Computed values

chalcopyrite CuInTe2 by PBE0-1/3 -> theoretical smallest direct gap 2.065 eV [lab value: band gap = 0.95 eV]